Calculated properties

formula; symmetry; system; functional; remark; result; measured
rock-salt TaC; Fm-3m; -; PBE; without LO-TO splitting; highest zone-center phonon frequency 542 cm⁻¹; -
MnSTe; P-6m2, hexagonal; -; PBEsol; -; calculated band gap 0.00 eV; -
4H-ZnS; P63mc; +1.5% biaxial strain in the (0001) plane; PBEsol; -; "lowest optical phonon at the zone centre (negative if imaginary) 52.83 cm⁻¹; mean electronic relative permittivity 6.042; long-wavelength refractive index (mean over directions) 2.458; birefringence (extraordinary less ordinary index) -0.013"; "unstrained ZnS (wurtzite, P63mc): size of the birefringence = 0.004 (single crystal, at 1400 nm); unstrained ZnS (zincblende, F-43m): electronic permittivity = 5.07, refractive index = 2.3"
2H-gallium(III) phosphide; -; -; PET-MAD-S 1.6 (machine-learned potential); -; volume 20.2 Å³ per atom; GaP (F-43m): volume = 20.24 Å³/atom (diffraction)